Computed values

At the PBEsol level, MgHgZnTe₃ (Imm2) (uniaxial [010] strain of +1%) shows a lattice constant a of 4.463 Å, a lattice constant b of 4.526 Å, a lattice constant c of 18.94 Å, a density of 5.843 g/cm³, a mean distance to the nearest neighbour of 2.720 Å and a shortest distance from Zn to its first shell of neighbours of 2.651 Å. According to PBEsol, cubic HfO₂ has a bulk modulus of 272 GPa. In the lab, HfO2 (PbCl2 type, Pnma) shows a bulk modulus of 340 GPa. According to HSE06@PBE, SrAl₂ZrO₆ (I4̄2m) (keeping the BaAl₂ZrO₆ lattice) has a calculated smallest direct gap of 4.652 eV. At the PBE+U level, Mg3Mn3B4O12 (R3) shows a net magnetic moment of 0.23 μB/atom. At the PBE level, RuCuAl4 (Cmmm) (-1% biaxial strain in the (100) plane) shows a density of states within about 0.2 eV of the Fermi level of 0.318 states/eV per atom. According to PBE, TiVC2 (P4/mmm) has a volume of 9.5 Å³/atom. At the rev-vdW-DF2 level, Cu2SBr2 (Pmmm) shows a density of states within about 0.2 eV of the Fermi level of 0.954 states/eV per atom. At the r²SCAN level, δ-WN ((0001)-plane biaxial strain: +2.4%) shows a calculated band gap of 0.00 eV. According to r2SCAN+rVV10, La₂ScAlO₆ (C2/m) has a mean electron effective mass of 0.89 m_e. At the WC level, HfTiSi2 (Pmn21) (-1% uniaxial strain along [100]) shows a calculated band gap of 0.00 eV. At the PBE+U level, Sr₂NiNbO₆ (Fm3̄m) shows a formation energy of -2.71 eV/atom. According to HSE03, Ge2Bi2Te5 (Cm) has a calculated smallest direct gap of 0.440 eV. According to PET-OMat-S (machine-learned potential), VNbC (P3m1) has a volume of 12.6 Å³/atom. At the LDA level, Al4Se3S (P3m1) shows a mean electron effective mass of 0.52 m_e. According to PBE, Nb₂Se₅ (I4/mmm) (under an applied pressure of 4 GPa) has a volume of 35.5 Å³/atom. At the PET-MAD-S 1.6 (machine-learned potential) level, CuGaSi (P4/nmm) shows a volume of 15.6 Å³/atom. According to HSE06, a sheet of ZrSnS4 (on the lattice of ZrSnSe4) has a calculated smallest direct gap of 1.652 eV. According to LAK, rocksalt RbBr (Fm3̄m) has a calculated smallest direct gap of 4.808 eV. Measurements on it find a band gap of 7.4 eV (rocksalt). At the PBEsol level, Hf₃VO₈ (C2/m) (remark: doubtful) shows a density of states within about 0.4 eV of the Fermi level of 0.278 states/eV per atom and a spin polarisation near the Fermi level of 99.13 %. According to PBE, MnPd (Pm3̄m) (keeping the MnHg lattice) has a net magnetic moment of 0.00 μB/atom. According to WC, Cd4SeTe3 (Pmm2) (-1.5% biaxial strain in the (100) plane) has a hole mass (harmonic mean over directions) of 0.140 m_e. According to PET-OMat-S (machine-learned potential), LaPdCu4 (R3m) has a bulk modulus of 96 GPa. At the PBEsol level, LuInTa₂O₈ (P2) (under biaxial strain of +3% in the (001) plane, other dimensions fixed) shows an energy relative to the unstrained cell of 23.39 meV/atom and a mean in-plane stress, positive in tension of 10.04 GPa. At the B3PW91 level, Ge₂Si (C2/m) ((001)-plane biaxial strain: +1%) shows a calculated smallest direct gap of 1.885 eV. According to SevenNet-l3i5 (machine-learned potential), Cd6S5Te (P3m1) has an elastic constant C44 of 13.01 GPa, a Poisson's ratio (Hill average) of 0.365, a longitudinal speed of sound in a polycrystal of 3.788 km/s, a transverse speed of sound in a polycrystal of 1.747 km/s and an elastic Debye temperature of 193.8 K. According to HSE06+D3(BJ), InGa3Se4 (P3m1) (-1% biaxial strain in the (0001) plane) has a calculated band gap of 1.61 eV. According to r²SCAN, CsFeBr₄ (P4/mmm) has a volume of 36.1 Å³/atom. Experimentally, CsFeBr4 (Pnma) has a volume of 36.72 Å³/atom (299 K, diffraction). According to PBEsol, rutile MgF₂ (P4₂/mnm) ((001)-plane biaxial strain: -3.6%) (remark: without LO-TO splitting) has a highest zone-center phonon frequency of 549 cm-1. Experiment gives unstrained MgF2 (P42/mnm) a highest zone-centre phonon of 515 cm⁻¹ (polarized Raman scattering at room temperature). At the PBE level, CuAu-ordered GaAlN2 (P-4m2) (+2% biaxial strain in the (001) plane) shows a volume of 11.4 Å³/atom. According to PBEsol, In₃BN₄ (Cm) (remark: doubtful: the gap is so narrow that the bands may be crossed or inverted) has a calculated band gap of 0.12 eV. According to PET-OMAD-S+D3(BJ) (machine-learned potential), BiSb5Te6 (P3m1) (+2.4% biaxial strain in the (0001) plane) has an energy relative to the unstrained cell of 3.974 meV/atom and a mean in-plane stress, positive in tension of 0.860 GPa. At the r2SCAN+rVV10 level, InGaAsSb (Pmm2) ((100)-plane biaxial strain: -1.6%) (remark: doubtful: the gap is so narrow that the bands may be crossed or inverted) shows a calculated smallest direct gap of 0.161 eV.